[r2SCAN] orthorhombic Nd3TaO7 [C222_1]: bulk modulus = 139 GPa
[r2SCAN+U] triclinic CoNb3(PO4)6 [P1]: bulk modulus = 66 GPa
[r2SCAN] catamarcaite (Cu6GeWS8): bulk modulus = 66 GPa
[r2SCAN+U] trigonal TaNbVO6 [P-31c]: bulk modulus = 220 GPa
[r2SCAN] rhombohedral La3Mg2Zn7 [R-3m]: bulk modulus = 59 GPa
[r2SCAN] Sc4InC2As [P-6m2]: bulk modulus = 100 GPa
[r2SCAN] tetragonal ScPt2In7 [I4/mmm]: bulk modulus = 87 GPa
[r2SCAN+rVV10] monoclinic Ca8Bi3Sb3 [C2]: bulk modulus = 41 GPa
[r2SCAN] VPd5 [Cmmm]: bulk modulus = 183 GPa
[r2SCAN] orthorhombic La6AuZn5 [Immm]: bulk modulus = 53 GPa
[r2SCAN] LuVO4 [P4/nbm]: bulk modulus = 164 GPa; vs measured: LuVO4 (I41/amd): bulk modulus 147 GPa (powder, high-pressure X-ray diffraction in methanol-ethanol)
[r2SCAN] tetragonal RuZnGe4 [I4/mcm]: bulk modulus = 118 GPa
[r2SCAN] rhombohedral potassium iodate: bulk modulus = 26 GPa
[r2SCAN] cubic MgAuZn4 [F-43m]: bulk modulus = 98 GPa
[r2SCAN] tetragonal La5ZnIn4 [P4/mmm]: bulk modulus = 49 GPa
[r2SCAN+rVV10] Ca11InSb9 [Iba2]: bulk modulus = 41 GPa
[r2SCAN+rVV10] Mg2CdBr6·12H2O [R-3]: bulk modulus = 14 GPa
[r2SCAN] B11 TiAg: bulk modulus = 115 GPa
[r2SCAN] stannite CCdTS: bulk modulus = 72 GPa
[r2SCAN] orthorhombic Ta3Al5 [Cmmm]: bulk modulus = 152 GPa
[r2SCAN] Sc2(HPO3)3 [P63/m]: bulk modulus = 20 GPa
[r2SCAN+U] monoclinic NaSr2CrF8 [P2_1/c]: bulk modulus = 55 GPa
[r2SCAN] orthorhombic Cu5Ag [Pmmm]: bulk modulus = 147 GPa
[r2SCAN] tetragonal ZrNiAu [I4mm]: bulk modulus = 162 GPa
[r2SCAN] BaAuAl2Si [I4mm]: bulk modulus = 72 GPa
[r2SCAN+rVV10] Sn2H3CPO3Cl2 [P-1]: bulk modulus = 18 GPa
[r2SCAN] tetragonal Hf2ON2 [I4/mmm]: bulk modulus = 168 GPa
[r2SCAN+rVV10] tetragonal Cs2CuBrCl6 [I4/mmm]: bulk modulus = 19 GPa
[r2SCAN+rVV10] monoclinic Sc5SiTe5 [C2/m]: bulk modulus = 60 GPa
[r2SCAN+rVV10] C14H24Br3CoN4 [P-1]: bulk modulus = 16 GPa
[r2SCAN] orthorhombic Au3Sn4As [Cmmm]: bulk modulus = 76 GPa
[r2SCAN] tetragonal CrAl4 [I4/m]: bulk modulus = 92 GPa